Simulation summary

* MnTe (space group #194): HSE06 (remark: not the ground state) electronic density of states near the Fermi level (within about 0.4 eV) 0.347 states/eV per atom, spin polarization near the Fermi level 25.39 %, largest atomic spin magnetic moment 4.250 μB [experimental value: ordered moment 4.62 μB (for Mn, at 2 K, by neutron diffraction, on a single crystal)]
* Cu3AsSe2S2 (space group #35): r²SCAN+D4 electronic density of states near the Fermi level (within about 0.4 eV) 0.388 states/eV per atom, alloy formation enthalpy from the P-43m parent compounds Cu3AsS4 and Cu3AsSe4 6.494 meV per atom